Calculated properties

RS-DDH run on ordered Al0.5Sc0.5N (C2/m, monoclinic) finished: calculated energy gap = 1.86 eV
HSE run on AlVO4 (C2/m, monoclinic) finished: calculated energy gap = 4.08 eV
optB88-vdW run on Mg2Cd2STe3 (Cm, monoclinic), under an applied pressure of 1.5 GPa finished: calculated energy gap = 1.24 eV
HSE run on Be2Pb2BiSb3 (C2, monoclinic) finished: calculated energy gap = 0.00 eV
GGA-PBEsol run on Zn3S2Te (I-4m2, tetragonal), -1% uniaxial strain parallel to [001] finished: calculated energy gap = 1.16 eV
HSEsol run on ZrNbRe2 (P4/mmm, tetragonal), +3.38% [100]/[001] shear strain finished: calculated energy gap = 0.00 eV
DD-RSH-CAM run on CsLiSnBr4Cl2 (C2, monoclinic), -3% biaxial strain parallel to (001) finished: calculated energy gap = 5.31 eV
HSE run on CuTaO3 (C2/m, monoclinic) finished: calculated energy gap = 2.89 eV [experimental value: CuTaO3 (R-3c): band gap = 2.23 eV (powder, diffuse reflectance)]